Computed values

With r²SCAN+SOC, we obtain for rock-salt ScSe (Fm-3m) (remark: without LO-TO splitting) a highest zone-center phonon of 238 cm-1.

Calculations on Bi2O2Se (I4/mmm) (+3.6% biaxial strain in the (110) plane) with PET-OMAD-S (machine-learned potential) (remark: without LO-TO splitting) yield a highest zone-center phonon of 435 cm-1.

Calculations on hexagonal C2 Si1 Ti1 (P63mc) ((0001)-plane biaxial strain: -1%) with PET-OMAD-S (machine-learned potential) (remark: without LO-TO splitting) yield a highest zone-center phonon of 798 cm-1.

With MACE-MPA-0 (machine-learned potential), we obtain for tetragonal Ca2 La1 O6 Ta1 (I4/m) (remark: without LO-TO splitting) a highest zone-center phonon of 795 cm-1.

Calculations on rock-salt NaCl (Fm-3m) with revPBE (remark: without LO-TO splitting) yield a highest zone-center phonon of 134 cm-1. Experiment gives NaCl (Fm-3m) a highest zone-centre phonon of 164 cm⁻¹ (film, far-infrared transmission).

Calculations on trigonal C1 N1 Nb2 Ti4 (P-3m1) with PET-OMat-S (machine-learned potential) (remark: without LO-TO splitting) yield a highest zone-center phonon of 641 cm-1.

Calculations on trigonal Al1 Cu3 In5 (P3m1) with MACE-MPA-0 (machine-learned potential) (remark: without LO-TO splitting) yield a highest zone-center phonon of 173 cm-1.

With PET-OMat-S (machine-learned potential), we obtain for monoclinic Ge1 Nb3 Ni3 Si2 Sn1 (Pm) (remark: without LO-TO splitting) a highest zone-center phonon of 455 cm-1.